First-principles data

| Crystal | Symmetry | expt. | Method | Result |
|---|---|---|---|---|
| Na2TlInF6 | R3 | - | r2SCAN | in-plane (ab) electron effective mass 0.81 m₀; electron effective mass me* along the c direction 0.88 m₀ |
| MnInVF6 | C2, #5 | - | r2SCAN+U | electron effective mass me* at 4° to [101] 13 m₀ |
| La3AlTiS7 | P6_3, #173 | - | r2SCAN | electron effective mass me* along the c direction 0.51 m₀ |
| HgBeSe2 | P-4m2, #115 | - | r2SCAN | in-plane (ab) electron effective mass 0.11 m₀; electron effective mass me* along the c direction 0.18 m₀ |
| RbBiVI6 | P312, #149 | - | r2SCAN+U+rVV10 | in-plane (ab) electron effective mass 1.5 m₀; electron effective mass me* along the c direction 1.0 m₀ |
| C8H12CuN6O4 | P-1, #2 | - | r2SCAN+rVV10 | effective mass of electrons along the crystallographic a axis 9.7 m₀ |
| magnesium hydride | Pbca, #61 | - | r2SCAN | effective mass of electrons along the crystallographic a axis 0.42 m₀; me*[010] 0.68 m₀; electron effective mass me* along the c direction 1.0 m₀ |
| Cs3Tl2I3Br2 | I4/mmm, #139 | - | r2SCAN+rVV10 | in-plane (ab) electron effective mass 0.51 m₀; electron effective mass me* along the c direction 0.47 m₀ |
| CuAu-ordered In0.5Ga0.5P | - | In0.5Ga0.5P (alloy, F-43m): electron mass 0.092 m_e (film, optically detected cyclotron resonance) | r2SCAN | in-plane (ab) electron effective mass 0.11 m₀; electron effective mass me* along the c direction 0.14 m₀ |
| TlFeMo2O8 | P-3m1, #164 | - | r2SCAN+U | in-plane (ab) electron effective mass 2.2 m₀; electron effective mass me* along the c direction 43 m₀ |
| C10H21ClCuN3Si | P-1, #2 | - | r2SCAN+rVV10 | me* at 17° from the (010) plane normal 1.6 m₀; electron effective mass me* at 27° to [10−1] 2.8 m₀; electron effective mass me* at 7° to [101] 3.0 m₀ |
| CeMo2SbO9 | C2/c, #15 | - | r2SCAN+U | effective electron mass at 7° to the ab-plane normal 3.3 m₀; electron effective mass in a direction tilted 7 degrees from the a axis 3.5 m₀; me*[010] 7.0 m₀ |
| KLi4TlBi2 | P4/mmm, #123 | - | r2SCAN | in-plane (ab) electron effective mass 0.084 m₀; electron effective mass me* along the c direction 1.0 m₀ |
| CeTeO5 | C2/c, #15 | - | r2SCAN | electron effective mass me* along the c direction 8.3 m₀; me*[010] 14 m₀ |
| LaMgFe2O6 | P1 | - | r2SCAN+U | electron effective mass me* at 6° to [110] 0.28 m₀; me* (3° from [001]) 1.1 m₀; electron effective mass me* at 8° to [1−10] 1.9 m₀ |
| Li2AgAlF6 | R3, #146 | - | r2SCAN | in-plane (ab) electron effective mass 0.67 m₀; electron effective mass me* along the c direction 0.65 m₀ |